Compound  Space group  Case  Functional  Electronic density of states near the Fermi level (within about 0.2 eV) [states/eV per atom]  avg. Fermi velocity v_F [10⁵ m/s]  Spin polarization near the Fermi level [%]  Largest atomic spin magnetic moment [μB]  measured
PtNi  R-3m, #166  cell parameters taken from PtCu  optB88-vdW  1.575  3.113  -69.24  0.792  unstrained Ni0.5Pt0.5 (alloy, Fm-3m): ordered moment 0.28 μB (for Ni, magnetic diffuse neutron scattering)